Simulation summary

| compound | space group | case | theory | result | experiment |
|---|---|---|---|---|---|
| orthorhombic hafnium dioxide (HfO$_2$) | Pca2$_1$, no. 29 | +2% biaxial strain in (100), no Poisson relaxation | mBJ | theoretical band gap 5.91 eV | unstrained HfO2 (monoclinic, P21/c): band gap 5.54 eV (single crystal, optical measurement quoted from earlier work) |
| rhombohedral RuLiF$_6$ | R$\bar{3}$, no. 148 | - | PBEsol+DMFT | largest local d moment surviving at long times in the paramagnet 2.620 Bohr magnetons; largest instantaneous d-electron local moment 2.848 Bohr magnetons | - |
| rhombohedral HfSn$_2$SiO$_6$ | R3, no. 146 | -2% isotropic strain within the (0001) plane | DFT-LDA | theoretical minimum direct band gap 3.262 eV | - |
| NaLi2BiBr6 | R-3 | - | GGA-PBEsol | static dielectric constant ε$_0$ 10.3 | - |